First-principles data

When K2MnPI in Ima2 (ferromagnetic order) is calculated with HSE06 hybrid DFT, the total magnetic moment per atom is 1.00 μB/atom.
When Mn6Cu2CO in P4/mmm is calculated with r2SCAN meta-GGA, the total magnetic moment per atom is 2.06 μB/atom.
We ran WC on Cr2HfZrN4 in Cmmm (-1.5% biaxial strain in the (001) plane) and found that its total magnetic moment per atom is 0.70 μB/atom.
We ran DFT (PBEsol) on Fe2CoNi in P-6m2 (remark: doubtful) and found that its total magnetic moment per atom is 1.57 μB/atom.
When LiMnNbO4 in P4322 is calculated with PBEsol+U, the total magnetic moment per atom is 0.71 μB/atom.
We ran HSEsol on MoVS4 in P-6m2 (2 GPa) and found that its total magnetic moment per atom is 0.17 μB/atom.
When Fe5Co4Ni in P4/mmm is calculated with DFT (PBEsol), the total magnetic moment per atom is 2.12 μB/atom. Measurements on Fe5Co4Ni (alloy, Im-3m) find a saturation moment per atom of 2.126 μB (300 K, VSM saturation at room temperature).
When Rb3Ni2O4 in Cc is calculated with PBE+U, the total magnetic moment per atom is 0.00 μB/atom.
When GdLaRu4Si4 in Cmmm is calculated with DFT (PBEsol), the total magnetic moment per atom is 0.71 μB/atom.
When Mn2Ni4ZnSi in R-3m (at the lattice parameters of Mn2Ni4HgSi) is calculated with optB88-vdW, the total magnetic moment per atom is 1.00 μB/atom.
When CoZnRhO4 in P4122 is calculated with r2SCAN meta-GGA, the total magnetic moment per atom is 0.57 μB/atom.
We ran DFT (PBE) on SrRuO3 in Imma and found that its total magnetic moment per atom is 0.38 μB/atom. As measured, SrRuO3 (Pnma) has a saturation moment per atom of 0.32 μB.
We ran DFT (PBEsol) on Sr3Mn2O8 in R-3m and found that its total magnetic moment per atom is 0.31 μB/atom.
We ran DFT (PBE) on CdFeSeTe in R3m (remark: not the ground state) and found that its total magnetic moment per atom is 0.98 μB/atom.
We ran revPBE on Fe3Co2Pd in P4/mmm (at the lattice parameters of Fe3Co2Ni) and found that its total magnetic moment per atom is 2.07 μB/atom.
When FeMoAs2 in Pmn21 is calculated with r2SCAN meta-GGA, the total magnetic moment per atom is 0.56 μB/atom.